{"formula": "TiNb₅NiPt", "sg": "Pmm2, #25", "xc": "r²SCAN", "V/N [A^3/atom]": 16.6}
{"formula": "MnCo₂In", "sg": "Fm3̄m, #225", "xc": "PBEsol", "V/N [A^3/atom]": 12.7}
{"formula": "InSbTe2", "sg": "P4/mmm", "xc": "r²SCAN", "V/N [A^3/atom]": 30.9}
{"formula": "MnS", "sg": "P42/mnm", "case": "at 10 GPa", "experimental value": "MnS (F-43m) at ambient pressure: volume = 21.95 Å³/atom (diffraction)", "xc": "MACE-MPA-0 (machine-learned potential)", "remark": "doubtful: it relaxed to a cell whose proportions differ from the given one's by over 8%", "V/N [A^3/atom]": 15.6}
{"formula": "ScSiSe₃", "sg": "P3̄1m, #162", "xc": "r2SCAN+D3(BJ)+SOC", "V/N [A^3/atom]": 24.3}
{"formula": "AgCd", "sg": "Pm-3m", "case": "+1.5% biaxial strain in the (001) plane", "experimental value": "unstrained AgCd (Pm-3m): volume = 18.46 Å³/atom (diffraction)", "xc": "PET-OMat-S (machine-learned potential)", "V/N [A^3/atom]": 19.6}
{"formula": "N", "sg": "P6₃/mmc, #194", "xc": "LDA", "V/N [A^3/atom]": 17.6}
{"formula": "CoCu₄Al₇", "sg": "Cmm2, #35", "xc": "MACE-MPA-0 (machine-learned potential)", "V/N [A^3/atom]": 14.2}
{"formula": "NbSnS₂Se₂", "sg": "C2/m, #12", "xc": "r2SCAN+D3(BJ)", "V/N [A^3/atom]": 23.5}
{"formula": "Mg6Zn3HgS2Te8", "sg": "Cm", "case": "-2% biaxial strain in the (100) plane", "xc": "PBEsol", "V/N [A^3/atom]": 28.9}
{"formula": "Ti4GeSe10", "sg": "P-3m1", "xc": "rev-vdW-DF2", "V/N [A^3/atom]": 21.7}
{"formula": "ZrTe", "sg": "I4₁md, #109", "experimental value": "ZrTe (P-6m2): volume = 23.68 Å³/atom (diffraction)", "xc": "r²SCAN", "V/N [A^3/atom]": 24.3}
{"formula": "SnNb2O6", "sg": "C2/c", "case": "-2.4% uniaxial strain along [100]", "experimental value": "unstrained SnNb2O6 (C2/c): volume = 12.87 Å³/atom (diffraction)", "xc": "PET-MAD-S 1.6 (machine-learned potential)", "V/N [A^3/atom]": 12.9}
{"formula": "otavite (CdCO₃)", "sg": "R3̄c, #167", "experimental value": "volume = 11.39 Å³/atom (diffraction)", "xc": "PBEsol", "V/N [A^3/atom]": 11.5}
{"formula": "Ga₅BP₄Sb₂", "sg": "Pmm2, #25", "xc": "r²SCAN", "V/N [A^3/atom]": 21.1}
{"formula": "HgInPTe", "sg": "R3m, #160", "xc": "PBEsol", "V/N [A^3/atom]": 29.6}
{"formula": "AgC4P3", "sg": "Ima2", "xc": "rev-vdW-DF2", "V/N [A^3/atom]": 19.9}
{"formula": "La₂Li₃AlGe₄", "sg": "P4̄m2, #115", "xc": "PBEsol", "V/N [A^3/atom]": 18.9}
{"formula": "Sc₂InN", "sg": "R3̄m, #166", "case": "+2% [0001] uniaxial strain", "xc": "r²SCAN", "V/N [A^3/atom]": 17.4}
{"formula": "PbRuO3", "sg": "Pnma", "case": "at 6 GPa", "xc": "PBEsol", "V/N [A^3/atom]": 11.7}
{"formula": "Ta₃W₃Ti₂", "sg": "Immm, #71", "xc": "MACE-MPA-0 (machine-learned potential)", "V/N [A^3/atom]": 17.0}
{"formula": "Pd5Ag2Cu2Sn3", "sg": "Imm2", "case": "-1.2% uniaxial strain along [001]", "xc": "r²SCAN", "V/N [A^3/atom]": 16.3}
{"formula": "YLuN2", "sg": "P-3m1", "case": "-1.2% biaxial strain in the (0001) plane", "xc": "MS0", "V/N [A^3/atom]": 13.7}
{"formula": "Mg4CuPdGe2", "sg": "P-6m2", "xc": "PBEsol", "V/N [A^3/atom]": 17.6}
{"formula": "MnIrP", "sg": "P6̄2m, #189", "xc": "PBEsol", "V/N [A^3/atom]": 13.0}
{"formula": "LaCrCl₂F₄", "sg": "I4/mmm, #139", "case": "ISPIN = 1", "xc": "PBEsol", "V/N [A^3/atom]": 22.1}
{"formula": "ZnAl₅", "sg": "Cmmm, #65", "xc": "PBEsol", "V/N [A^3/atom]": 15.9}
{"formula": "LuCo", "sg": "Cmcm, #63", "xc": "MACE-MPA-0 (machine-learned potential)", "V/N [A^3/atom]": 18.8}
{"formula": "MoTiSSe3", "sg": "Pm", "xc": "rev-vdW-DF2", "V/N [A^3/atom]": 20.0}
{"formula": "Sn₃Se₄", "sg": "C2/m, #12", "case": "(001)-plane biaxial strain: -3%", "xc": "PBEsol", "V/N [A^3/atom]": 26.6}
{"formula": "CuZrF₆", "sg": "P1̄, #2", "xc": "PBEsol", "V/N [A^3/atom]": 15.1}
{"formula": "LiNbO3-type ZnTiO₃", "sg": "R3c, #161", "xc": "PBEsol", "V/N [A^3/atom]": 10.2}